[HSE06 hybrid DFT] BiRuO4 [P1]: calculated band gap = 1.66 eV
[r2SCAN meta-GGA] CmFe2 [Fd-3m]: bulk modulus = 102 GPa
[r²SCAN+rVV10] monoclinic ScAl4Bi4 [No. 10], no spin: volume = 26.1 Å³ per atom
[r2SCAN meta-GGA] triclinic CaC2As2 [No. 2], no spin: volume = 19.0 Å³ per atom
[r2SCAN meta-GGA] YZn2MoO6 [P42/n]: calculated band gap = 0.21 eV
[diffusion Monte Carlo on cohesion (with LDA's fixed nodes, against r²SCAN)] tetragonal CaBe2N2 [No. 140]: correction by diffusion Monte Carlo to the cohesive energy = -0.23 eV per atom
[r²SCAN+rVV10] orthorhombic BaSrAuN [No. 63]: shear modulus = 22 GPa, Young's modulus = 56 GPa
[r2SCAN meta-GGA] FeB2 [P63/mmc]: volume = 7.6 Å³ per atom; vs experimental value: FeB2 (P6/mmm): volume = 8.12 Å³/atom (diffraction)
[r²SCAN+rVV10] cubic Zn2C [No. 224]: density = 5.43 g/cm³, cohesive energy = 3.12 eV/atom
[r2SCAN meta-GGA] tetragonal Sc2Fe3Si3 [No. 129]: formation energy = -0.56 eV per atom
[GGA-PBEsol] Hf2Ti2Pd [I4/mmm], compare: mixture: volume in PBEsol = 17.87 Å³ per atom, formation energy in PBEsol = -0.274 eV per atom, largest moment on an atom in PBEsol = 0.00 μB
[r²SCAN+rVV10] SnP2S7 [P2/c]: calculated least direct gap = 1.36 eV
[r²SCAN+rVV10] triclinic AgSbTe [No. 2]: highest vibration at Γ, without the longitudinal shift = 177 cm⁻¹
[r2SCAN meta-GGA] MnFeB [Cmcm]: shear modulus = 139 GPa, Young's modulus = 330 GPa
[HSE06 hybrid DFT] tetragonal CaLu2(NO3)8 [No. 82]: volume = 19.6 Å³ per atom
[r2SCAN meta-GGA] tetragonal CaFe2ScN3 [No. 131]: largest atomic moment = 2.72 μB, magnetisation = 0.00 T, lead of parallel spins over the best other order = -364.7 meV per magnetic atom
[r²SCAN+rVV10] trigonal TbSn3Bi5 [No. 156]: volume = 34.5 Å³ per atom
[r2SCAN meta-GGA] MnFe [R-3m]: bulk modulus = 119 GPa
[the RPA on the spins' coupling (on r²SCAN+U's orbitals)] monoclinic Fe2O3·2H2O [No. 5]: lead of parallel spins by the RPA = -289 meV per magnetic atom, coupling across one anion by the RPA = -96.4 meV
[PBEsol+DMFT at 600 K with a fixed double counting, paramagnetic] orthorhombic Pd2Se [No. 62]: paramagnet's gap by DMFT = 0.0 eV, mass enhancement by DMFT = 1.08, electronic heat capacity coefficient γ by DMFT, per formula unit = 4.4 mJ/(mol K²), largest instantaneous local moment along one axis by DMFT = 0.79 μB, paramagnet's largest lasting local moment along one axis by DMFT = 0.05 μB; vs experimental value: Pd2Se (phase not stated): band gap = 0 eV (a metal, no gap)
[r2SCAN meta-GGA] Fe7B3 [P63mc], (11-21) surface: surface energy = 2.74 J/m²
[derived from the RPA on the spins' coupling (on r²SCAN+U's orbitals)] orthorhombic CoF3 [No. 65]: lead of the best antiparallel order over parallel spins by the RPA = 170 meV per magnetic atom
[r2SCAN meta-GGA] hexagonal Tm5ZrMnCo9Si2 [No. 186] (remark: 4f moments left out): magnetic moment = 0.39 μB per atom
[r²SCAN+U] orthorhombic Ba2NiPdO5 [No. 65]: magnetic moment = 0.00 μB per atom